formula	space group	system	method	remark	result	experimental value
monoclinic Ca1 Ir2 O6 Sr1	C2/m, No. 12	superlattice period 2 + 2	r²SCAN	-	density of electronic states g(E) within roughly 0.4 eV on either side of the Fermi level 0.317 states/eV per atom; spin polarisation near the Fermi level -32.81 %; maximum local spin moment 0.502 Bohr magnetons	-
orthorhombic In1 Pb1 Ti4	Amm2, No. 38	superlattice period 1 + 1	GGA-PBEsol	doubtful: it relaxed to a cell whose proportions differ from the given one's by over 8%	formation enthalpy -0.2 eV/atom	-
chalcopyrite silver aluminum disulfide	-	-	GGA-PBEsol	-	formation enthalpy -0.8 eV/atom	-
ZrTaV2GeSi	Pm	2 + 2 superlattice	mBEEF	doubtful: it includes the strain energy of another functional's geometry	formation enthalpy -0.6 eV/atom	-
tetragonal N1 Ta2 Zr1	P4/nmm, No. 129	-	GGA-PBEsol	-	volume per atom 15 Å³/atom	-
B1 cadmium telluride	-	-	r²SCAN	-	volume per atom 28 Å³/atom	CdTe (F-43m): volume 34.01 Å³/atom (diffraction)
monoclinic Ge2 Po2 S1 Te1	Pm, No. 6	superlattice period 1 + 1	r²SCAN+rVV10	doubtful: it includes the strain energy of another functional's geometry	formation enthalpy 0.0 eV/atom	-
monoclinic Cd2 S1 Se4 Te1	C2/m, No. 12	superlattice period 2 + 2	DFT-LDA	doubtful: the k-mesh, or the interpolation on it, may be too coarse	density of electronic states g(E) within roughly 0.4 eV on either side of the Fermi level 0.199 states/eV per atom	-